Crystal  Symmetry  System  Method  Remark  Result  experiment
Ca$_{5}$Ge$_{2}$P$_{6}$  Pbam  -  DFT (r2SCAN)  -  phonon free energy at 50 K 38 meV per atom; phonon free energy at 100 K 35 meV per atom; phonon free energy at 200 K 21 meV per atom; phonon free energy at 298 K -4 meV per atom; phonon free energy at 600 K -122 meV per atom; phonon free energy at 1000 K -338 meV per atom  -
β-indium iodate  -  -  r²SCAN and r²SCAN+rVV10  -  static ε$_{r}$ 11.9  -
corundum-type Mg$_{4}$O$_{9}$Ta$_{2}$  P$\bar{3}$c1  positive charge carriers (holes)  r²SCAN + spin-orbit coupling  -  (S²σ/τ)_max at room temperature 16 ×10¹⁰ W/(m K² s); (S²σ/τ)_max at T = 600 K 20 ×10¹⁰ W/(m K² s); (S²σ/τ)_max at T = 900 K 18 ×10¹⁰ W/(m K² s)  -
AuGeLa  P6$_{3}$mc  -  DFT (r2SCAN)  -  relative increase in electrical resistivity with temperature at room temperature 0.35 % per K; 77 K resistivity 22 uOhm cm; 8 nm wire resistivity at room temperature along the best of three axes 170 uOhm cm; electronic mean free path λ at room temperature weighted by contribution to the current 16 nm; Drude relaxation time at room temperature 19 fs; Wiedemann–Franz electronic thermal conductivity at room temperature 6.7 W m-1 K-1  -
MgMnO$_{6}$Te  P312  -  r²SCAN+U  -  average on-site IFC (Mg) 102 N/m; average on-site IFC (Mn) 513 N/m; average on-site IFC (Te) 751 N/m; average on-site IFC (O) 257 N/m  -
BaMnTeO6  P312  at 300 K  r²SCAN+U  -  median heat-carrier speed in the least thermally conductive direction 1.9 km/s; median phonon lifetime (heat-carrying modes, minimum-κ direction) 16 ps  -
TbAsO4  I41/amd  -  DFT (r2SCAN)  without LO-TO splitting  highest optical phonon frequency at Γ 887 cm⁻¹  highest zone-centre phonon = 888 cm⁻¹ (polarised Raman)
Zn(H$_{2}$PO$_{4}$)$_{2}$·2H$_{2}$O  P2$_{1}$/c  -  r²SCAN+rVV10  -  average on-site IFC (Zn) 135 N/m; average on-site IFC (H) 224 N/m; average on-site IFC (P) 1053 N/m; average on-site IFC (O) 441 N/m  -
4H-BaRuO3  P63/mmc  -  DFT (r2SCAN)  -  per-axis rms displacement of Ba atoms from equilibrium at 0 K 0.038 Å; per-axis rms displacement of Ru atoms from equilibrium at 0 K 0.031 Å; per-axis rms displacement of O atoms from equilibrium at 0 K 0.059 Å  -
Hf$_{7}$O$_{16}$Zr  P1  -  DFT (r2SCAN)  -  hole polaron binding energy (Fröhlich model) 256 meV; electron Fröhlich polaron binding energy 279 meV  -
BaO$_{2}$Pt  Cmcm  n-type carriers  r²SCAN + spin-orbit coupling  The undoped crystal's own electrons and holes change the coefficient by 10 μV/K or more up to 10¹⁸ per cm³ at 900 K, and the second set's often at heavier doping and lower temperature too. Those values hang on the gap, and on giving electrons and holes the same relaxation time. r2SCAN usually makes a gap too narrow. HSE06 gives these bands a gap of 1.85 eV  largest ratio of power factor to scattering time at room temperature with a thermopower of at least 100 μV/K in magnitude 3.8 ×10¹⁰ W/(m K² s); largest ratio of power factor to scattering time at 600 K with a thermopower of at least 100 μV/K in magnitude 11 ×10¹⁰ W/(m K² s)  -
CoAuO2  P63/mmc  at 600 K  r²SCAN+U  -  third-order force as a percentage of the second-order force for classical thermal displacements 19; percentage share of four-phonon interactions in the scattering of heat-conducting phonons 12; off-diagonal contribution to lattice thermal conductivity in percent 1  -